Computed values

| Crystal | Space group | System | Functional | Remark | Result | experiment |
|---|---|---|---|---|---|---|
| tungsten chromium silicide (WCr2Si6) | C222, no. 21 | +1% biaxial strain in the (001) plane | PBEsol | - | longest center-to-vertex distance in the W coordination polyhedron 2.605 Å; out-of-plane strain normal to (001) -0.536 % | - |
| copper indium gallium oxide (Cu2InGaO4) | P-3m1, no. 164 | - | PBEsol+U | - | conduction-band effective mass 0.35 m_e | - |
| cadmium copper fluoride (CdCuF4) | P4/mmm, no. 123 | - | PBE | not the ground state | total magnetic moment per atom 0.00 μB per atom | - |
| altaite (lead telluride) | - | - | PET-MAD-S 1.6 (machine-learned potential) | - | arithmetic mean of the Voigt and Reuss shear moduli 20.13 GPa; VRH Young's modulus 51.42 GPa; C11 104.3 GPa; C12 5.45 GPa; C44 9.90 GPa; Hill-averaged Poisson ratio 0.277 | shear modulus = 21.1 GPa (rock salt, ultrasonic sound velocity), Young's modulus = 56.9 GPa, C11 = 108 GPa (NaCl structure, single crystal, 298 K, ultrasonic), C12 = 7.64 GPa (altaite, 298 K), C44 = 13.43 GPa (rock salt, 300 K), Poisson's ratio = 0.28 (300 K, from measured sound speeds, ultrasonic pulse-echo) |
| barium manganese vanadium antimonide (Ba2MnVSb4) | I-4m2, no. 119 | +1.5% biaxial strain in the (001) plane | PBEsol | not the ground state | DOS near EF (about ±0.2 eV) 0.682 states/eV per atom; spin polarization ratio near the Fermi energy -14.44 %; maximum local spin moment 3.188 μ_B; strain energy Es 2.471 meV per atom; average of the two in-plane principal stresses (tension taken as positive) 0.857 GPa | - |
| Fe6GaSn intermetallic | P-6m2, no. 187 | - | PET-OMat-S (machine-learned potential) | - | arithmetic mean of the Voigt and Reuss shear moduli 56.40 GPa; VRH Young's modulus 145.5 GPa; C11 186.8 GPa; C12 80.86 GPa; C13 67.26 GPa; C33 234.3 GPa | - |
| rhenium molybdenum sulfide (ReMoS4) | - | isolated sheet, +0.8% uniaxial strain in its plane, at right angles to a shortest lattice vector | PBEsol | - | work function 4.54 eV | - |
| hafnium tantalum nitride (Hf5TaN6) | Amm2, no. 38 | -1.6% biaxial strain in the (001) plane | PBE | - | DOS near EF (about ±0.4 eV) 0.267 states/eV per atom; average of the two in-plane principal stresses (tension taken as positive) -10.29 GPa | - |
| Ga2PN | P-4m2 | at 4 GPa | PBE | - | lowest q = 0 optical phonon frequency ν_opt (minus sign if imaginary) 125.6 1/cm | - |
| Ti2Pt2SiGe | P-4m2, no. 115 | -3.6% uniaxial strain along [100] | HSE06 | - | computed energy gap 1.41 eV | - |
| chromium titanium hafnium nitride (CrTiHfN3) | Imm2, no. 44 | +1% biaxial strain in the (001) plane | BLYP | - | computed energy gap 0.00 eV | - |
| ScRh6AsP3 | P-6, no. 174 | - | PBE | - | DOS near EF (about ±0.4 eV) 0.479 states/eV per atom | - |
| strontium hydride fluoride | F-43m, no. 216 | -1.5% biaxial strain in the (001) plane | PBEsol | - | ρ 3.792 g/cm^3; mean nearest-neighbour distance 2.483 Å; shortest Sr–neighbor distance in the first coordination shell 2.483 Å; longest center-to-vertex distance in the Sr coordination polyhedron 2.483 Å; out-of-plane strain normal to (001) 1.063 % | - |
| hafnium zirconium titanium nitride (HfZr2TiN4) | Pmm2, no. 25 | -1.5% biaxial strain in the (001) plane | MACE-MPA-0 (machine-learned potential) | - | atomic volume 11.3 Å³ per atom | - |
| Mo2S3Se | P3m1 | - | PET-MAD-S 1.6+D3(BJ) (machine-learned potential) | - | atomic volume 18.5 Å³ per atom | - |
| Mg3Ru2 intermetallic | P4132, no. 213 | +1% biaxial strain in the (001) plane | PET-OMAD-S (machine-learned potential) | - | atomic volume 16.5 Å³ per atom | unstrained Mg3Ru2 (P4132): volume = 16.63 Å³/atom (diffraction) |